Calculated properties

| Formula | Symmetry | System | Theory | Remark | Result | lab value |
|---|---|---|---|---|---|---|
| InAlAsBi | No. 156 | - | PBE | - | ρ 5.678 g cm⁻³; average nearest-neighbor distance ⟨dNN⟩ 2.681 Å; lattice parameter along the a axis 4.406 Å; c 7.404 Å; mean distance d_avg of the 4 nearest atoms from the Bi site 2.833 Å | - |
| bcc Nb | - | at 4 GPa | vdW-DF-cx | - | density of states within about 0.2 eV of the Fermi energy 1.447 states/eV per atom; average electron speed at the Fermi level 5.845 10⁵ m/s | - |
| Cd3Al3InSc2O12 | No. 8 | - | r2SCAN | - | computed E_gap 2.32 eV | - |
| NbTaLiNaO6 | No. 146 | - | optB86b-vdW | doubtful: it includes the strain energy of another functional's geometry | ΔHf -2.79 eV atom⁻¹ | - |
| Hg5CdS6 | No. 1 | - | GLLB-SC | - | harmonic mean of the directional hole effective masses 1.487 m0 | - |
| Cd2ZnCl6 | P-3m1 | +3% uniaxial strain along [11-20] | r²SCAN+D3(BJ) | - | electron effective mass m* 0.38 m0 | - |
| Fe2BaSe3 | No. 63 | - | PBEsol | - | volume 21.6 Å³/atom | Fe2BaSe3 (Pnma): volume 24.50 Å³/atom (5 K, diffraction) |
| Al2Ga3N2Sb3 | No. 8 | - | PET-OMat-S (machine-learned potential) | without LO-TO splitting | top zone-centre optical mode 621 cm^-1 | - |
| Ga5InSb2As4 | No. 6 | - | PBEsol | - | mean distance d_avg of the 4 nearest atoms from the Sb site 2.644 Å | - |
| RbC8 | P6/mmm | -1% biaxial strain in the (0001) plane | PBE+D3 | - | volume 13.5 Å³/atom | - |
| WHfO4 | Cmmm | at 8 GPa | PBE | - | density of states within about 0.2 eV of the Fermi energy 0.706 states/eV per atom | - |
| NiCO3 | R-3c | -1% uniaxial strain along [11-20] | r2SCAN | - | mean transverse normal strain 0.317 % | - |
| Cd2Na4CS2 | No. 123 | - | PBE | - | lattice parameter along the a axis 4.746 Å; c 8.514 Å; ρ 3.402 g cm⁻³; average nearest-neighbor distance ⟨dNN⟩ 2.634 Å | - |
| In3AlN2As2 | No. 6 | -0.75% axial strain in the [100] direction | PBE+D3(BJ) | - | volume 19.2 Å³/atom | - |
| Sc4Y3N7 | No. 166 | R-3m configuration, 43% heteroatomic pairs | MACE-MPA-0+D3(BJ) (machine-learned potential) | - | volume 12.6 Å³/atom | - |
| HfO2 | No. 137 | -0.5% axial strain in the [001] direction | HSE06@PBE | - | computed E_gap 6.47 eV | unstrained HfO2 (phase not stated): band gap 5.5 eV (approximate) |
| half-Heusler SnPtHf | - | in the TiPtSn lattice | PBE | - | electron effective mass m* 0.74 m0 | - |
| Mo3SSe5 | - | sheet | PBE | - | average nearest-neighbor distance ⟨dNN⟩ 2.450 Å; thickness between the outermost atoms 3.489 Å; lattice parameter along the a axis 5.764 Å; mean distance d_avg of the 6 nearest atoms from the Mo site 2.546 Å | - |
| Cs2SeBr6 | Fm-3m | - | PET-OMAD-S (machine-learned potential) | - | polycrystalline P-wave velocity 2.013 km s⁻¹; transverse elastic wave velocity in the polycrystal 1.247 km s⁻¹; elastic Debye temperature θD 126.7 K | - |
| Pb4SSe3 | No. 139 | - | RPBE | doubtful: the gap is so narrow that the bands may be crossed or inverted | computed direct gap Eg,dir 0.133 eV | - |
| HfZrSi2 | No. 59 | - | LDA | - | volume 17.1 Å³/atom | - |
| cubic Na3SbSe4 | No. 217 | - | r2SCAN | - | volume 26.3 Å³/atom | volume 26.38 Å³/atom (diffraction) |
| cubic KCdF3 | Pm-3m | - | HSEsol | - | computed E_gap 4.94 eV | - |
| RbLaVO4 | P4/nmm | - | PBE+U | - | lattice parameter along the a axis 3.974 Å; c 13.42 Å | - |
| cubic La2O3 | No. 206 | - | PBE | - | ΔHf -3.39 eV atom⁻¹ | La2O3 (hexagonal, P-3m1): formation enthalpy -428.7 kcal/mol (298.15 K) |
| MoRuGe2Si2 | No. 38 | - | PBE | - | ρ 7.663 g cm⁻³; average nearest-neighbor distance ⟨dNN⟩ 2.641 Å; lattice parameter along the a axis 4.609 Å; unit-cell parameter b 4.613 Å; c 8.121 Å; mean distance d_avg of the 10 nearest atoms from the Ru site 2.682 Å | - |
| ZnRu2Sr6O12 | No. 12 | at 6 GPa | PBE | - | longest Ru bond length in the first coordination shell 2.046 Å; ΔV/V0 -4.543 % | - |
| Ta2LuY5O14 | No. 12 | - | SevenNet-l3i5 (machine-learned potential) | - | ΔHf -3.37 eV atom⁻¹ | - |
| Ge2V2Te5 | P-3m1 | - | LDA | - | magnetization M 0.45 μB/atom | - |
| HCrO2 | No. 62 | - | LDA | - | maximum spin magnetic moment on a single atom 2.808 μ_B; total energy with respect to the Cmcm structure -26.24 meV atom⁻¹ | - |
| NiIrSi4 | No. 166 | - | MACE-MPA-0 (machine-learned potential) | - | minimum optical phonon frequency ω_min at the Γ point (imaginary modes negative) 53.07 cm^-1 | - |
| Sm | No. 194 | - | PBEsol | - | density of states within about 0.2 eV of the Fermi energy 8.132 states/eV per atom; average electron speed at the Fermi level 0.625 10⁵ m/s; near-EF spin polarization 85.48 %; maximum spin magnetic moment on a single atom 5.825 μ_B | Sm (phase not stated): ordered moment 0.15 μB (for Sm, cubic sites, total moment (4f plus conduction), form factor extrapolated to zero angle, neutron diffraction) |